Calculated properties

Within DFT-HSE06, Zn$_{2}$Ge (space group Fm$\bar{3}$m) is found to have a volume of 18.2 Å³ per atom.
Al2O3 (space group Cmc21) was studied in HSE06+BSE, where its binding energy of the lowest direct exciton equals 0.936 eV, its energy of the lowest bright exciton equals 5.064 eV and its refractive index at 589 nm with excitons equals 1.649. In the lab, Al2O3 (R-3c) shows an exciton binding of 0.13 eV (from a model of the critical points, by vacuum ultraviolet spectroscopy). In the lab, Al2O3 (phase not stated) shows a refractive index of 1.77 (artificial alumina, 99.98% pure).